Computed values

| Crystal | Symmetry | Case | experiment | Functional | Volume [Å³/atom] |
|---|---|---|---|---|---|
| cubic Ti | Fm$\bar{3}$m | under biaxial strain of +1.6% in the (111) plane | unstrained Ti (P63/mmc): volume 17.66 Å³/atom (diffraction) | optB86b-vdW | 17.2 |